Calculated properties

MoPt2-type VPt2
functional: GGA-PBE
formation energy per atom: -0.54 eV/atom
expt.: formation enthalpy -111.6 kJ/mol (direct synthesis calorimetry at 1473 K)

2H-SnS2 (P-3m1), sheet, 3 layers
functional: PBE+D3(BJ)
electron affinity: 5.22 eV
expt.: SnS2 (P-3m1): electron affinity 4.16 eV (single crystal, 300 K, slight surface contamination, possible band bending, XPS and IPES)

Ag2CO3 (#11)
functional: SevenNet-0 (machine-learned potential)
average volume per atom: 13.5 A^3/atom
expt.: volume 12.57 Å³/atom (diffraction)

ordered SnAs0.25P0.75 (#221)
functional: PBE+D3(BJ)
formation energy per atom: -0.08 eV/atom